compound & symmetry & case & experimental value & functional & cell volume per atom [Å³ per atom] \\
\hline
InGa2As3 & I-4m2 & - & - & GFN1-xTB (tight binding) & 24.5 \\
w-BN & P63mc & - & BN (F-43m): volume = 5.91 Å³/atom (diffraction) & DFT-PBE & 6.0 \\
hexagonal SrAgAs & P63/mmc, hexagonal & - & volume = 24.55 Å³/atom (diffraction) & DFT (r2SCAN) & 24.9 \\
rhombohedral In3AlO6 & R3, rhombohedral & - & - & SevenNet-0 (machine-learned potential) & 12.0 \\
CsO3Cl & Pnma & +2.4% biaxial strain in the (001) plane & unstrained CsO3Cl (R3m): volume = 19.67 Å³/atom (298 K, diffraction) & DFT-PBEsol & 22.6 \\
monoclinic HfNbV2O8 & C2/m, monoclinic & ε_biax = +2.4% in the (100) plane & - & DFT-PBE & 11.5 \\
monoclinic SnGe6Si & Cm, monoclinic & ε_biax = +1.5% in the (001) plane & - & GFN1-xTB (tight binding) & 25.3 \\
tetragonal InGaAl2N4 & P-42m, tetragonal & - & - & DFT-PBE & 12.2 \\
rhombohedral SnGeSeTe & R3m, rhombohedral & - & - & DFT (LDA) & 26.0 \\
Al3PAs2 & Cm & - & - & PET-MAD-S 1.6+D3(BJ) (machine-learned potential) & 21.8 \\
orthorhombic InB3N3P & Pmm2, orthorhombic & - & - & PBE+D3(BJ) & 12.3 \\
ScNbO4 & P-4m2 & at 16 GPa & - & MACE-MPA-0 (machine-learned potential) & 10.0 \\